First-principles data

Within HSE, Zr2Sn (I4/mcm) is found to have a C33 of 229.3 GPa, a C44 of 90.28 GPa, a Poisson's ratio (Voigt–Reuss–Hill average) of 0.234, a polycrystalline longitudinal sound velocity of 5.365 km/s, a transverse sound velocity vt of the polycrystalline aggregate of 3.163 km/s and a Debye temperature from elastic wave velocities of 368.5 K.

strontium monotelluride (P6_3/mmc) (uniaxially strained by +1.2% along [11-20]) was studied in r2SCAN+D3(BJ), where its calculated band gap Eg equals 2.24 eV. Experiment gives unstrained SrTe (Fm-3m) a smallest direct gap of 3.6 eV (optical spectroscopy).

TiW2Si2C5 (R3m) was studied in PET-MAD-S 1.6 (machine-learned potential), where its softest optical mode frequency at q = 0 (negative if unstable) equals 59.74 cm⁻¹.

SbGaO2S (P4mm) was studied in GGA-PBEsol, where its average volume per atom equals 15.4 A^3/atom.

Within GGA-PBEsol, SrCaAu2Ga2 (P-3m1) (-0.75% uniaxial strain along [1-100]) is found to have a DOS within ~0.2 eV of EF of 0.544 states/eV per atom, an E(ε) − E(0) of 0.528 meV atom⁻¹ and a uniaxial stress σ (positive in tension) of -0.831 GPa.

C54 Al2Ru ((100)-plane biaxial strain: +1%) was studied in HSEsol, where its calculated band gap Eg equals 0.51 eV. In experiments on unstrained Al2Ru (Fddd), the band gap is 0.3 eV (polycrystal, 95% dense, Arrhenius fit of resistivity above 500 K).

Within HSE, PbSi2CGe2 (P3m1) (+3% biaxial strain in (11-20), no Poisson relaxation) is found to have an E(ε) − E(0) of 22.89 meV atom⁻¹ and an average in-plane stress (σxx + σyy)/2 (tensile > 0) of 5.604 GPa.

Within r²SCAN, Ti3Ru2Ga (P4/mmm) is found to have a density of 7.788 g/cc, a mean NN distance of 2.655 Å, a lattice parameter a of 3.101 Å, a cell length c of 9.211 Å and a Ru-site bond length averaged over the 8 nearest neighbours of 2.652 Å.